Calculations on hexagonal SiP₂O₇ [P6₃/m, hexagonal] with DD-r2SCANH yield an offset of the lowest direct gap above the band gap computed with DD-r²SCANH of 0.00 eV.
With HSE, we obtain for BaHfF6 [Cmme] a calculated direct gap E_g^dir of 9.55 eV.
With r²SCAN, we obtain for tetragonal ZnAuHf₃Sc [P4mm, tetragonal] an average volume per atom of 20 Å³ per atom.
With r2SCAN+U, we obtain for orthorhombic NbCrO₄ [Imma, orthorhombic] a rigidity modulus of 110 GPa and an E of 273 GPa. Experimentally, NbCrO4 (alloy, P42/mnm) has a shear modulus of 100 GPa and a Young's modulus of 253 GPa.
With r²SCAN, we obtain for hexagonal TaB₃ [P-62m, hexagonal] a net spin moment of 0.0 Bohr magnetons per atom.
Calculations on tetragonal LiB₃O₄F₂ [P-4, tetragonal] with rev-vdW-DF2 yield an exfoliation energy per unit area of 12.3 meV Å⁻².
With r²SCAN, we obtain for hexagonal BeKSi [P-6m2, hexagonal] a theoretical density of 1.78 g/cm3, a cohesion energy of 2.82 eV/atom and a N(E_F) of 0.53 per eV per atom.
With r2SCAN+U, we obtain for rhombohedral Ni₂BO₆Br [R3, rhombohedral] an E_form of -1.1 eV/atom.
Calculations on monoclinic CdCuBS₃ [Cm, monoclinic] with HSEsol yield a calculated direct gap E_g^dir of 2.74 eV and a theoretical density of 4.62 g/cm3.
Calculations on monoclinic Mn₂Zn₃F₁₂ [C2/m, monoclinic] with r2SCAN+U+rVV10 yield a theoretical density of 4.35 g/cm3 and a ΔE vs. competing phases of 29 meV per atom.
Calculations on rhombohedral Cr₄Mn₃As₂Te₆ [R-3m, rhombohedral] with r2SCAN+rVV10 yield an average volume per atom of 23 Å³ per atom.
With r²SCAN, we obtain for PaNS [P4/nmm] a theoretical density of 9.36 g/cm3 and a cohesion energy of 6.82 eV/atom.
With r2SCAN+U+rVV10, we obtain for La2MnGaO6 [P21/c] (remark: the magnetic order is undecided) a net spin moment of 0.0 Bohr magnetons per atom.
With r2SCAN+D4, we obtain for triclinic P₄S₁₆ [P-1, triclinic] a largest principal effective mass of holes of 14.25 m_e, a hole density-of-states effective mass of 4.35 m_e, an energy separation to the next band at the valence band maximum of 0.20 eV and a minimum splitting between the top two valence bands near the VBM of 0.10 eV.
Calculations on SrHfN2 [P4/nmm] with GGA-PBE yield a net spin moment of 0.0 Bohr magnetons per atom.
Calculations on orthorhombic FeTlO₂ [Ima2, orthorhombic] with r2SCAN+U yield a theoretical density of 7.47 g/cm3 and a ΔE vs. competing phases of -15 meV per atom.
With r²SCAN, we obtain for orthorhombic Zn₄La [Cmcm, orthorhombic] a net spin moment of 0.0 Bohr magnetons per atom.
Calculations on tetragonal GaHgBS₄ [I-4, tetragonal] with HSE yield a calculated electronic band gap of 2.5 eV.
With HSE, we obtain for tetragonal Bi₂Pd₂Eu [P4/nmm, tetragonal] a calculated electronic band gap of 0.0 eV.
With r2SCAN+rVV10, we obtain for orthorhombic Cu₂CsBr₃ [Cmcm, orthorhombic] a theoretical density of 4.77 g/cm3, a ΔE vs. competing phases of 37 meV per atom and a cohesion energy of 3.14 eV/atom.
Calculations on tetragonal Bi₂EuO₄Br [P4/mmm, tetragonal] with GGA-PBE yield a theoretical density of 8.07 g/cm3, a ΔE vs. competing phases of -50 meV per atom and a cohesion energy of 4.38 eV/atom.
Calculations on tetragonal BeYbO₂ [I-42d, tetragonal] with r²SCAN yield a theoretical density of 8.56 g/cm3, a ΔE vs. competing phases of 250 meV per atom and a cohesion energy of 5.70 eV/atom.
With r²SCAN, we obtain for orthorhombic Be₂Eu₂LaSi₄ [Amm2, orthorhombic] an E_form of -0.6 eV/atom.
With r2SCAN+rVV10, we obtain for tetragonal AgRbSe [P4/nmm, tetragonal] an average volume per atom of 27 Å³ per atom.
With GGA-PBE, we obtain for orthorhombic VK₃Se₄ [Cmc2₁, orthorhombic] an average volume per atom of 33 Å³ per atom.
Calculations on rhombohedral Al₃Mo₄Tb₂B₆ [R-3m, rhombohedral] with GGA-PBE yield a theoretical density of 7.16 g/cm3, a ΔE vs. competing phases of -36 meV per atom and a N(E_F) of 0.54 per eV per atom.
Calculations on Li7Ca6 [R-3m] with r2SCAN+rVV10 yield an E_form of 0.0 eV/atom.
Calculations on monoclinic Lu₂Pr₄O₉ [C2/m, monoclinic] with r²SCAN yield an average volume per atom of 15 Å³ per atom.
Calculations on Sc3Ti2GeSi2 [Cmcm] with GGA-PBE yield a theoretical density of 4.11 g/cm3, a cohesion energy of 5.15 eV/atom and a N(E_F) of 0.69 per eV per atom.
With PET-MAD, harmonic (on a structure that the potential relaxed and DFT didn't), we obtain for monoclinic S₃O₄Cl₆ [C2, monoclinic] a lowest zone-center optical phonon frequency (MLIP, imaginary shown as negative) of 41 cm-1, a maximum phonon frequency at Γ from a machine-learned interatomic potential (no NAC) of 1106 cm-1, a lowest phonon frequency at cell-doubling wavevectors from a machine-learning potential (negative if imaginary) of 21 cm-1, a largest imaginary phonon frequency from a machine-learning potential (given as negative, 0 if none) of 0 cm-1, a maximum phonon frequency (machine-learning potential) of 1119 cm-1 and an average phonon frequency from a machine-learning interatomic potential of 319 cm-1.
With GGA-PBE, we obtain for rhombohedral Ir₂Ta₅B₁₂ [R3m, rhombohedral] a net spin moment of 0.0 Bohr magnetons per atom.
Calculations on orthorhombic HgF₃ [Ibam, orthorhombic] with r2SCAN+U yield an average volume per atom of 19 Å³ per atom.